First-principles data

When BaBiAsO6 in P312 is calculated with BEEF-vdW, the bulk modulus B<sub>0</sub> is 80 GPa.
When cubic BAs in F-43m, #216 (shear strain of +2.25% between the [110] and [001] directions) is calculated with HSE06, the theoretical minimum direct energy gap is 3.829 eV. In experiments on unstrained BAs (zinc blende, F-43m), the smallest direct gap is 4.12 eV (300 K, spectroscopic ellipsometry).
When Li<sub>2</sub>GeF<sub>6</sub> in P-31m, #162 (with the lattice vectors of Li<sub>2</sub>PbF<sub>6</sub>) is calculated with RS-DDH, the theoretical band gap E<sub>g</sub> is 11.36 eV.
When Si<sub>2</sub>CGe in Fmm2, #42 ([001] axis strained uniaxially by -2.4%) is calculated with LDA, the frequency of the lowest Γ-point optical mode (negative values denote imaginary frequencies) is 149.4 1/cm.
We ran PET-OMat-S+D3(BJ) (machine-learned potential) on half-Heusler TiCoAs (at p = 4 GPa) and found that its mean κ<sub>lat</sub> (T = 300 K) is 35.60 W/(m·K) and its isotopically pure lattice thermal conductivity κ<sub>pure</sub> at 300 K, averaged over x, y and z is 36.38 W/(m·K).
When Hf2CrN3 in Immm (+1.5% biaxial strain in the (001) plane, other dimensions held) is calculated with MACE-MPA-0 (machine-learned potential), the strain energy E<sub>s</sub> is 7.217 meV atom⁻¹ and the mean in-plane normal stress in the tension-positive convention is 6.879 GPa.
When Mg2Ga in P4/nmm (on the lattice of Mg2Si) is calculated with r2SCAN, the room-temperature resistivity is 11.0 uOhm cm.
When CaMoS<sub>4</sub> in I4<sub>1</sub>/a, #88 is calculated with PET-OMAD-S (machine-learned potential), the single-crystal elastic constant C44 is 16.39 GPa, the Poisson's ratio (Voigt–Reuss–Hill average) is 0.343, the longitudinal sound velocity v<sub>l</sub> (polycrystalline) is 4.391 km s⁻¹, the v<sub>t</sub> (polycrystal) is 2.147 km s⁻¹ and the θ<sub>D</sub> from elastic constants is 253.0 K.
We ran LDA on Ga<sub>5</sub>P<sub>2</sub>As<sub>2</sub>Sb in I-4m2, #119 and found that its theoretical minimum direct energy gap is 0.513 eV.
When wurtzite CdSe in P6<sub>3</sub>mc, #186 (biaxially strained by -1% in the (10-10) plane) is calculated with HSEsol, the frequency of the lowest Γ-point optical mode (negative values denote imaginary frequencies) is 34.30 1/cm.
We ran r2SCAN on LuHCl in R-3m, #166 (remark: doubtful: it includes the strain energy of another functional's geometry) and found that its enthalpy of formation is -1.57 eV per atom.
We ran HSE06 on CoFeO<sub>3</sub> in R3c, #161 and found that its maximum spin magnetic moment on a single atom is 4.074 μ_B.
When Al<sub>4</sub>NPSbAs in I-4, #82 is calculated with HSE06, the theoretical minimum direct energy gap is 1.801 eV and the hole effective mass m<sub>h</sub>* harmonically averaged over directions is 0.748 m_e.
We ran PBEsol on CsAg<sub>2</sub>Bi in Pmmn, #59 and found that its v<sub>t</sub> (polycrystal) is 1.073 km s⁻¹ and its θ<sub>D</sub> from elastic constants is 111.5 K.
We ran r2SCAN on La<sub>2</sub>Ge<sub>2</sub>Se in R-3m, #166 and found that its enthalpy of formation is -1.38 eV per atom.
We ran PBEsol on BeHg<sub>3</sub>Te<sub>4</sub> in I-42m, #121 and found that its enthalpy of formation is -0.18 eV per atom.
We ran PBEsol on MgZnSe<sub>2</sub> in R-3m, #166 (remark: without LO-TO splitting) and found that its top zone-centre optical mode is 270 1/cm.
When alpha-quartz SiO2 in P3221 is calculated with r2SCAN+D3(BJ), the V/N is 12.4 A^3/atom. Measurements on it find a volume of 12.58 Å³/atom (298 K, diffraction).
We ran r2SCAN+D3(BJ)-ATM on Rb<sub>2</sub>CdCl<sub>2</sub>Br<sub>2</sub> in I4/mmm, #139 and found that its static k value is 7.5.
When ZnCdGa4O8 in C2/m is calculated with GFN1-xTB (tight binding), the V/N is 11.5 A^3/atom.
When NiAs-type TiS (biaxially strained by -1.6% in the (10-10) plane) is calculated with MACE-MPA-0 (machine-learned potential), the frequency of the lowest Γ-point optical mode (negative values denote imaginary frequencies) is 207.3 1/cm.
We ran PBEsol on YGa<sub>3</sub>N<sub>4</sub> in Pmm2, #25 (remark: doubtful: two programs disagree under PBEsol) and found that its ⟨ε<sub>∞</sub>⟩ is 6.763 and its orientationally averaged refractive index in the long-wavelength limit is 2.601.
When Cu<sub>2</sub>HgSiSeS<sub>2</sub>Te in Cm, #8 (-1.5% [100] uniaxial strain, lateral dimensions fixed) is calculated with r2SCAN (remark: without LO-TO splitting), the top zone-centre optical mode is 464 1/cm.
We ran SCAN+rVV10 on CsNaCdSe2 in I-4m2 (on the lattice of CsNaCdS2) and found that its theoretical band gap E<sub>g</sub> is 1.88 eV.
We ran HSE06 on BaNi<sub>2</sub>P<sub>4</sub> in I4/mmm, #139 and found that its theoretical band gap E<sub>g</sub> is 0.00 eV.
When SrGeSeO6 in P312 is calculated with PBEsol, the enthalpy of formation is -1.70 eV per atom.
We ran GW (G₀W₀@HSE06) on Ga<sub>3</sub>PAsSb in Cm, #8 and found that its theoretical minimum direct energy gap is 1.530 eV.
We ran PBEsol on Sn4CdS3Se2 in I4mm and found that its density of states within about 0.2 eV of the Fermi energy is 0.080 states/eV per atom.
When CaReF<sub>6</sub> in R-3, #148 (biaxially strained by +1% in the (11-20) plane) is calculated with PBEsol, the lattice strain perpendicular to the (11-20) planes is -0.090 %.
We ran PBEsol on Co<sub>9</sub>AlGa<sub>2</sub> in Immm, #71 and found that its net spin moment is 1.00 μ_B/atom.
When ZnPd<sub>2</sub>Si<sub>2</sub> in C2/m, #12 is calculated with r2SCAN-L, the V/N is 16.3 A^3/atom.
We ran PBEsol on Pd<sub>3</sub>Mg in I4/mmm, #139 and found that its density of states within about 0.2 eV of the Fermi energy is 0.712 states/eV per atom and its average Fermi velocity is 2.683 10⁵ m/s.